How well do first-principles methods describe Rb3Tm2Cu4Br13 (Pn-3)?

### Volume
| source | value | notes |
|---|---|---|
| r2SCAN+rVV10 | 29.34 Å³/atom | calculated |
| expt. | 30.37 Å³/atom | diffraction |